compound	space group	case	experimental value	method	volume [Å³ per atom]
tetragonal Ag7Ni	I4/mmm	-	-	optB86b-vdW	16.3
trigonal SnCu2S3	P-3m1	-	SnCu2S3 (Cc): volume 20.06 Å³/atom (293 K, diffraction)	DFT (LDA)	15.9
Li2SnGeS4	Cm	-1.5% biaxial strain in the (100) plane	-	DFT (r2SCAN)	21.2
B2 PdY	-	-	-	mBEEF	21.5
hexagonal Ge4SiC3	P-6m2	-	-	rev-vdW-DF2	18.5
Sn3CuAu2	R-3c	-	-	DFT-PBEsol	21.2
orthorhombic CoW2	Cmcm	-	-	hybrid DFT (HSE06)	13.9
tetragonal AlRh2Nb2Sb	I-42d	-	-	DFT (r2SCAN)	18.7
tetragonal AlCd2AgTe4	I-42m	-	-	hybrid DFT (HSE06)	33.0
Al5P2As2Sb	C2	-	-	GFN1-xTB (tight binding)	22.0
tetragonal InZn2Sb2	I4/mmm	biaxial ε_∥ = -1.2%, (110) plane	-	DFT (r2SCAN)	25.2
MgZnGe	P63/mmc	-	-	hybrid DFT (HSE06)	18.9
hexagonal SnAt2	P63mc	-	-	r2SCAN+rVV10	43.0
3R-MoS2	R3m	-	volume 17.61 Å³/atom (diffraction)	DFT (LDA)	16.9
monoclinic Ag2SbGaSe4	C2	-	-	SevenNet-l3i5 (machine-learned potential)	28.7
orthorhombic ordered TaGa0.75Al0.25	Pmm2	uniaxial strain ε = +0.5% along [001]	-	hybrid DFT (HSE06)	16.3